Calculated properties

Formula; Symmetry; Case; Method; Remark; Result; measured
Ti3Pt3Ge2Si; I-4m2; (100) facet, 4.2 Å film; PET-OMat-S+D3(BJ) (machine-learned potential); -; surface energy per unit area 2.21 J/m²; -
MoReS4; C2/m; -; r²SCAN+D3(BJ)-ATM; doubtful: it includes the strain energy of another functional's geometry; ΔEf -0.75 eV atom⁻¹; -
Zn2HfGeO6; R3; -; r2SCAN; -; calculated band gap Eg 3.78 eV; -
scheelite-type silver perrhenate; -; (001) facet, 5.7 Å film; SevenNet-0 (machine-learned potential); -; surface energy per unit area 0.13 J/m²; -
tantalum(V) nitride; -; (001) film, about 10 Å thick, with V for the outermost Ta; PBEsol; -; electron affinity (EA) 4.61 eV; -
hafnium oxide; Pca2_1; (100) facet, 7.8 Å film; r2SCAN; doubtful: a label or description may not fit the structure that was computed; E_vac − E_VBM 7.55 eV; -
MoNiP2; P-3m1; neutral P vacancy, under +0.8% of biaxial strain in the (0001) plane (on the ordered crystal's own axes), 36-atom cell, from the pure elements; SevenNet-l3i5 (machine-learned potential); -; formation energy E_f 0.75 eV; -
KMnAs; P4/nmm; neutral O interstitial, 24-atom cell, from the pure elements; PBE; doubtful: it includes the strain energy of another functional's geometry; formation energy E_f -0.33 eV; -
wolframite-type scandium tantalate; -; neutral Sc vacancy, 24-atom cell; PBEsol; -; "total magnetic moment per cell 3 μ_B; maximum spin magnetic moment on a single atom 0.581 μ_B"; -
Y4SeSTe4; Imm2; -; PET-OMat-S (machine-learned potential); -; "modulus of rigidity (Hill average) 15.17 GPa; aggregate Young's modulus Y (VRH) 40.92 GPa; highest Γ-point phonon frequency of the simulation cell 324.9 1/cm; mixing energy relative to Y2SeTe2 and Y2STe2 in the P-6m2 structure -1.780 meV/atom; Voigt-Reuss-Hill Poisson ratio ν_VRH 0.349; polycrystalline P-wave velocity 3.766 km s⁻¹"; -
zinc blende magnesium selenide; -; (110) facet, 8.4 Å film; PBEsol; -; E_vac − E_VBM 6.33 eV; -
MgZn3Si4N8; P1; -; PET-MAD-S 1.6 (machine-learned potential); -; bulk modulus B 193 GPa; -
Al2Cu; P-3m1; (0001) facet, 6.2 Å film; PBE; -; vacuum work function 4.35 eV; -
ordered InAs0.75P0.25; P-43m; -; PBEsol; -; a 6.039 Å; -
beta-MgPd3; Pm-3m; (111) facet, 9.0 Å film; PBEsol; -; vacuum work function 4.63 eV; -
ordered Sn0.125Si0.875; Cm; -; PBEsol; -; "a 14.62 Å; lattice parameter b 3.922 Å; lattice parameter c 6.789 Å"; -
lanthanum aluminate; Imma; -; PBEsol; -; "average ε∞ 4.756; orientationally averaged refractive index in the long-wavelength limit 2.181"; LaAlO3 (phase not stated): electronic permittivity = 4, refractive index = 4.98 (at 299792 nm, at 1 THz)
A-type lanthanum oxide; -; P substituting for O (4-fold site), 1 in 18; PBE; -; "a 4.023 Å; lattice parameter c 6.223 Å; average of the 4 shortest interatomic distances from the doping site 2.779 Å; relative change in volume per atom 4.814 %"; -
TiZrS2Se2; P-3m1; -; r2SCAN; -; density of states within about 0.4 eV of the Fermi energy 0.306 states/eV per atom; -
Cd3SeTe2; C2; neutral Se vacancy, 24-atom cell, from the pure elements; PET-OMAD-S (machine-learned potential); -; formation energy E_f 2.05 eV; -
yttrium nickel borocarbide; I4/mmm; neutral Ni vacancy, 30-atom cell; PBEsol; -; "average outward displacement of the defect's nearest neighbors 0.051 Å; max. displacement of host atoms 0.097 Å"; -
ordered GaP0.5As0.5; Pmn2_1; (100) facet, 7.9 Å film; HSE06@PBE; -; calculated band gap Eg 2.21 eV; bulk GaP0.5As0.5 (alloy, F-43m): band gap = 2.0 eV (300 K)
MnNiS2; R-3m; -; LDA; -; "a 3.333 Å; lattice parameter c 16.37 Å; density 5.622 g/cm^3; average nearest-neighbor distance ⟨dNN⟩ 2.344 Å; minimum nearest-neighbour distance 2.330 Å"; -
Cd3SSeTe; Imm2; (100) facet, 6.6 Å film; PBE; -; "average nearest-neighbor distance ⟨dNN⟩ 2.623 Å; extent of the slab's atomic coordinates along the surface normal 5.093 Å; minimum nearest-neighbour distance 2.531 Å"; -
Ge2Si9C; P3m1; neutral Si on the Ge site (site 2 of 2), 48-atom cell, from the pure elements; PBEsol; -; formation energy E_f -0.15 eV; -
alpha-gallium germanium telluride; -; -; PBE+D3(BJ); -; "calculated energy of the lowest unoccupied state relative to the highest occupied state 0.035 eV; calculated maximum bandgap in the neighbourhood of the Fermi energy 0.262 eV"; -
Ag3Sn; -; (100) film, about 7 Å thick, with Pd for the outermost Ag; PBEsol; -; vacuum work function 4.62 eV; -
BeCo; Pm-3m; -; LDA (VWN); -; "density of states within about 0.2 eV of the Fermi energy 0.949 states/eV per atom; average electron speed at the Fermi level 3.546 10⁵ m/s; spin polarization near the Fermi level -45.61 %; maximum spin magnetic moment on a single atom 0.393 μ_B"; -
Nb3AsP2; Cm; C substituting for As (site 1 of 2), 25% C; PBEsol; -; density of states within about 0.4 eV of the Fermi energy 0.314 states/eV per atom; -
InGa2Al2As5; R3m; -; PET-MAD-S 1.6 (machine-learned potential); -; bulk modulus B 63 GPa; -
BiSbN2F2; C2/c; sheet, 2 layers; PBE+D3(BJ); -; electron affinity (EA) 4.61 eV; -
La2CoNi; R3m; (11-20) facet, 8.1 Å film; PBE; doubtful: the cell's symmetry or starting geometry may have kept it from a lower structure; surface energy per unit area 0.87 J/m²; -